| compound | space group | case | experiment | method | remark | result |
|---|---|---|---|---|---|---|
| Ta2NbWO6 | R3 | - | - | r2SCAN | - | lowest zone-centre optic mode frequency (negative when imaginary) -69.00 cm-1 |
| trigonal BaCaSi2Zn2 | P-3m1, #164 | on the lattice of BaCaZn2Ge2 | - | PET-OMAD-S (machine-learned potential) | without LO-TO splitting | highest-frequency Γ mode without LO–TO splitting 275 cm-1 |
| trigonal AgAlSSe | P3m1, #156 | - | - | LDA | - | calculated bandgap 0.90 eV |
| Fe4Ga4SiGe | C2/m | - | - | SevenNet-0 (machine-learned potential) | not the ground state | average volume per atom 13.8 A^3/atom |
| In2Ga2BAs5 | I-4m2 | +3% uniaxial strain along [110] | - | HISS | - | average volume per atom 22.8 A^3/atom |
| monoclinic AsGa2InP2 | Cm, #8 | - | - | r2SCAN | - | formation energy -0.45 eV atom⁻¹ |
| cubic Cd2LaMg | Fm-3m, #225 | - | - | r2SCAN | - | DOS near EF (about ±0.2 eV) 0.390 states/eV per atom; Fermi-surface average of vF 7.466 10⁵ m/s; Drude plasma energy ħω_p averaged over directions 4.821 eV; directionally averaged resistivity–mean free path product 16.25 10⁻¹⁶ Ω m² |
| Ba2YTaO6 | I4/m | - | Ba2YTaO6 (Fm-3m): band gap 4.6 eV (powder, diffuse reflectance) | DD-r²SCANH | - | calculated bandgap 6.09 eV |
| hexagonal AgHfIn | P6_3/mmc, #194 | on the lattice of HfPdIn | - | HISS | - | DOS near EF (about ±0.2 eV) 0.423 states/eV per atom |
| tetragonal AsRbSr | P4/nmm, #129 | - | - | WC+SOC | - | calculated bandgap 0.74 eV |
| rhombohedral Sb4Se3 | R-3m, #166 | +2% uniaxial strain along [1-100] | - | optPBE-vdW | - | ΔE vs. the undeformed cell 1.887 meV per atom; uniaxial stress (tension positive) 1.029 GPa |
| rhombohedral Cs2F6RbRh | R-3, #148 | - | - | DD-r²SCANH | - | calculated bandgap 8.08 eV |